O3-sodium cobalt oxide [R-3m, rhombohedral], temperature: 300, grain: 20 by r²SCAN+U -> phonon thermal conductivity κ_ph in the direction where it is highest, from the Boltzmann equation with r2SCAN+U at 300 K 53.03 W/m-K, orientation-averaged κ_ph at 300 K with all elements monoisotopic (Boltzmann transport, r2SCAN with a Hubbard U correction) 40.75 W/m-K, r2SCAN+U BTE 4ph share of heat-carrying phonon scattering at T = 300 K 9.0 %, phonon mean free path at 50% cumulative lattice thermal conductivity at 300 K (BTE, r2SCAN+U) 50.8 nm, a-axis lattice thermal conductivity κ_lat at 300 K (r2SCAN+U, phonon BTE) 53.03 W/m-K, lattice thermal conductivity along the b axis at 300 K (BTE, r2SCAN+U) 53.03 W/m-K [measured: thermal conductivity 37 W/(m K) (in the basal plane, 300 K)]